| Formula | Space group | Case | Theory | Remark | Result | observed |
|---|---|---|---|---|---|---|
| WMoSi2C4 | P3m1 | P3m1 order with 20% unlike pairs | PBEsol | - | density of states within about 0.4 eV of the Fermi energy 0.384 states/eV per atom | - |
| GaAl3PAs3 | R3m | +1% biaxial strain in the (0001) plane | PBE | - | lattice strain perpendicular to the (0001) planes -0.465 % | - |
| PdNi3Si4 (palladium nickel silicide) | Pm | - | LDA | doubtful: it includes the strain energy of another functional's geometry | heat of formation -0.56 eV atom⁻¹ | - |
| MoWN2 | P-6m2 | P-6m2 order with 6% unlike pairs | PW91 | - | density of states within about 0.4 eV of the Fermi energy 0.460 states/eV per atom | - |
| orthorhombic CrVO4 | - | - | r²SCAN | not the ground state; doubtful | m_h* (harmonic average over directions) 2.132 m_0 | - |
| Pb2Sn2S2TeSe | Pmm2 | +1% biaxial strain in the (001) plane | PBE | - | longest center-to-vertex distance in the Se coordination polyhedron 3.123 Å; lattice strain perpendicular to the (001) planes -0.837 % | - |
| LiMn2Te4 (lithium manganese telluride) | Fd-3m | no spin | r²SCAN | doubtful | density of states within about 0.4 eV of the Fermi energy 1.673 states/eV per atom | - |
| WN | P63/mmc | - | PBEsol | - | atomic volume 10.0 Å³/atom | WN (P-6m2): volume = 10.23 Å³/atom (diffraction) |